In the lab, unstrained Mg0.25Zn0.75Te (alloy, F-43m) shows a band gap of 2.4 eV (UV-vis-NIR transmittance). With r2SCAN meta-GGA, we obtain for ordered Mg₀.₂₅Zn₀.₇₅Te (P-43m, cubic) (-3% equibiaxial strain in (110)) a calculated band gap of 1.80 eV.
With DFT-LDA, we obtain for SrSiO3 (Pm-3m) (-2.4% uniaxial strain along [110], other dimensions held) a calculated band gap of 3.37 eV.
With rev-vdW-DF2, we obtain for SrCuTeF (P4/nmm) (-2.4% uniaxial strain along [100]) a calculated band gap of 1.42 eV.
With r2SCAN meta-GGA, we obtain for Bi₄Se₃ (R-3m, rhombohedral) a calculated band gap of 0.00 eV.
Calculations on Ga5AlAs2Sb4 (P3m1) with PBEsol+D3(BJ) yield a calculated band gap of 0.00 eV.
With vdW-DF-cx, we obtain for BaSrSeSO₈ (P3m1, trigonal) (+1% equibiaxial strain in (10-10), other strain components zero) a calculated band gap of 4.03 eV.
With DFT (PBEsol), we obtain for Sn₃Si₂C (Cm, monoclinic) a calculated band gap of 0.00 eV.
Experimentally, unstrained In (I4/mmm) has a band gap of 0 eV (a metal, no gap). With PBEsol+D3(BJ), we obtain for body-centered tetragonal indium (uniaxial strain ∥ [001]: +2%, transverse dimensions constant) a calculated band gap of 0.00 eV.
With revTPSS, we obtain for Ni₆Cu₂C (Fm-3m, cubic) a calculated band gap of 0.00 eV.
Calculations on ordered CsSrP₀.₅As₀.₅ (P4mm, tetragonal) with RS-DDH yield a calculated band gap of 2.06 eV.
With HSE06 hybrid DFT, we obtain for ordered Hf₀.₅Ti₀.₅B₂ (Pmmm, orthorhombic) a calculated band gap of 0.00 eV.
With HSE06 hybrid DFT, we obtain for Ta₃S (Pm-3n, cubic) a calculated band gap of 0.00 eV.